Computed values

cubic Ba2ZrNbO6 (Fm-3m, no. 225)
functional: SCAN
volume per atom: 14.4 A^3/atom

orthorhombic VHf2IrO8 (Imm2, no. 44), external pressure of 10 GPa
functional: DFT (r2SCAN)
volume per atom: 10.9 A^3/atom

orthorhombic In3GaAs4 (Pmm2, no. 25), biaxial ε∥ = +2%, (001) plane
functional: SevenNet-0 (machine-learned potential)
volume per atom: 28.6 A^3/atom

hexagonal Ta2NbN3 (P-6, no. 174)
functional: MACE-MPA-0 (machine-learned potential)
volume per atom: 11.4 A^3/atom

hexagonal WMoO2S2 (P-6m2, no. 187), external pressure of 4 GPa
functional: vdW-DF2
volume per atom: 14.9 A^3/atom

MgZn5O6 (Cm)
functional: DFT (PBE)
volume per atom: 12.4 A^3/atom

monoclinic Li2FeSi2O6 (C2/c, no. 15)
functional: PBE+U
volume per atom: 12.2 A^3/atom

cubic Mo2Ni (Fm-3m, no. 225)
functional: DFT (PBE)
volume per atom: 15.9 A^3/atom

monoclinic La2MnSnO6 (C2/m, no. 12), [100] axis strained uniaxially by -1%
functional: PET-OMat-S (machine-learned potential)
volume per atom: 13.9 A^3/atom

tetragonal Cr2In (I4/mmm, no. 139)
functional: DFT (PBEsol)
volume per atom: 14.1 A^3/atom

α-titanium, [1-100] axis strained uniaxially by +1.5%
functional: PET-OMAD-S (machine-learned potential)
volume per atom: 16.8 A^3/atom
expt.: unstrained Ti (P63/mmc): volume = 17.64 Å³/atom (diffraction)

orthorhombic SrCaPI (Pmm2, no. 25)
functional: DFT (PBEsol)
volume per atom: 41.3 A^3/atom

rock salt indium(III) nitride (Fm-3m, no. 225), [001] axis strained uniaxially by +1.6%
functional: GFN1-xTB (tight binding)
volume per atom: 14.5 A^3/atom
expt.: unstrained InN (P63mc): volume = 15.39 Å³/atom (diffraction)

monoclinic AgBiPI (Pm, no. 6), external pressure of 1.5 GPa
functional: PET-MAD-S 1.6 (machine-learned potential)
volume per atom: 26.7 A^3/atom

Ti2Nb5 (C2/m), +2% biaxial strain in the (001) plane
functional: MACE-MPA-0 (machine-learned potential)
volume per atom: 18.1 A^3/atom

tetragonal Bi2O2Te (bismuth oxytelluride) (I4/mmm, no. 139)
functional: DFT (PBEsol)
volume per atom: 19.9 A^3/atom